Calculated properties

As measured, GeTe (Fm-3m) has a volume of 27.27 Å³/atom (diffraction). Within rVV10, orthorhombic germanium telluride (GeTe) (Pmn21) is found to have an average volume per atom of 29 Å³/atom.

Within MACE-MPA-0 (machine-learned potential), rhombohedral CoNbO3 (R-3) is found to have an average volume per atom of 12 Å³/atom.

In the lab, SrMnSn (P4/nmm) shows a volume of 27.89 Å³/atom (diffraction). Within rVV10, tetragonal SrMnSn (P4/nmm) is found to have an average volume per atom of 28 Å³/atom.

Within PET-OMAD-S (machine-learned potential), tetragonal BaAlCuAs2 (I-4m2) is found to have an average volume per atom of 21 Å³/atom.

monoclinic Zn2GaAl (C2/m) (at 12 GPa) was studied in HSE, where its average volume per atom equals 14 Å³/atom.

orthorhombic TiWN (Imma) was studied in LDA, where its average volume per atom equals 12 Å³/atom.

Within MACE-MPA-0 (machine-learned potential), ScAl2CNO (R-3m) is found to have an average volume per atom of 11 Å³/atom.

orthorhombic Pb3CdTeS3 (Pmmm) was studied in HSE, where its average volume per atom equals 27 Å³/atom.